formula	space group	system	method	remark	result	experiment
PuBr3-type neodymium bromide	-	-	TASK	-	largest atomic spin magnetic moment 2.946 Bohr magnetons	-
CsHgNO3Cl2	P63/mmc	+1% biaxial strain in the (10-10) plane	HSE12s	-	calculated band gap 5.28 eV	unstrained CsHgNO3Cl2 (P63/mmc): band gap = 3.1 eV
TiTe	P-6m2	-	LDA	-	near-Fermi-level density of states (DOS, window half-width ≈ 0.2 eV) 0.289 states/eV per atom; avg. Fermi velocity v_F 1.960 10⁵ m/s	-
Ag3TlZrS4	P-43m	in the unit cell of Ag3TlTiS4	RS-DDH	-	calculated direct gap E_g,dir 3.716 eV	-
LuVPO	Pmma	-	r2SCAN	-	mean atomic volume 16.9 A^3/atom	-
ThSnSe3	P21/m	-	SCAN	-	mean atomic volume 28.4 A^3/atom	-
NbSnS3Se	Pm	-	PBEsol+DMFT	-	largest screened d-shell local moment in the paramagnetic phase 0.222 Bohr magnetons; maximum instantaneous local moment of a d shell 1.676 Bohr magnetons; quasiparticle mass enhancement 1/Z 1.120	-
Co4NiCu3	R-3m	-	TM	doubtful: it includes the strain energy of another functional's geometry	heat of formation 0.11 eV atom⁻¹	-
Zr2Ta2FeCo	P4212	-	r2SCAN	-	near-Fermi-level density of states (DOS, window half-width ≈ 0.4 eV) 1.093 states/eV per atom	-
Ag2CoI4	P-42m	spins up-up-down	TM	-	total magnetic moment per atom 0.14 μ_B/atom	-
L21 NbCo2Al	-	-	vdW-DF-cx	-	total magnetic moment per atom 0.50 μ_B/atom	saturation moment per atom = 0.338 μB (at 4.2 or 5 K)
C5FeO5	C2/c	at a pressure of 6 GPa	r²SCAN+D3(BJ)	-	unit cell dimension a 10.72 Å; cell parameter along the b axis 6.169 Å; c-axis lattice parameter 8.400 Å; ρ 2.484 g cm⁻³; average distance from each atom to its closest neighbor 1.196 Å; longest center-to-vertex distance in the O coordination polyhedron 1.143 Å	C5FeO5 (C2/c): a = 11.71, b = 6.8, c = 9.28 Å (X-ray diffraction, on the paper's own axes)
beta-tellurium dioxide	Pbca	-	r²SCAN+D3(BJ)	-	mean atomic volume 15.2 A^3/atom	volume = 15.36 Å³/atom (diffraction)
C8H5ClN4	P-1	-	DSH+SOC	-	calculated direct gap E_g,dir 5.410 eV	-
C7H5NO5	P-1	+1.5% biaxial strain in the (001) plane, other dimensions held	r²SCANh	-	calculated direct gap E_g,dir 3.550 eV	-
Nb4C5	I4/m	-	MACE-MPA-0 (machine-learned potential)	without LO-TO splitting	highest-frequency Γ mode without LO–TO splitting 602 1/cm	-
A15 niobium-germanium	-	biaxial ε_∥ = -1.5%, (111) plane	PBEsol	doubtful: the cells may differ in a second way, such as a distortion that only some of them made, so their differences needn't come from the stated change	near-Fermi-level density of states (DOS, window half-width ≈ 0.2 eV) 1.262 states/eV per atom; strain energy per atom 4.761 meV/atom; mean in-plane stress σ_∥ (positive = tensile) -3.920 GPa	-
Hf2TiNiSi4	Pmm2	-	PET-OMat-S (machine-learned potential)	-	heat of formation -0.44 eV atom⁻¹	-
Nb5MoRu4	P4/mmm	-	vdW-DF3-opt2	-	heat of formation -0.20 eV atom⁻¹	-
Sr4AuZn3	Pmm2	-	vdW-DF2	-	mean atomic volume 31.5 A^3/atom	-
Cu2GeSe2Te	Imm2	-	HSE06	doubtful: it includes the strain energy of another functional's geometry	heat of formation -0.31 eV atom⁻¹	-
zirconium trisulfide (ZrS3)	Cmcm	+0.5% axial strain in the [001] direction	EV93	-	calculated band gap 1.33 eV	unstrained ZrS3 (ZrSe3 type, P21/m): optical gap = 2.2 eV (optical absorption)
WIr5Al4	P4/mmm	-	PBEsol	-	frequency of the lowest Γ-point optical mode (negative values denote imaginary frequencies) 60.63 1/cm	-
CaNa2Se2	P-3m1	-	PET-OMAD-S (machine-learned potential)	-	mean atomic volume 25.3 A^3/atom	-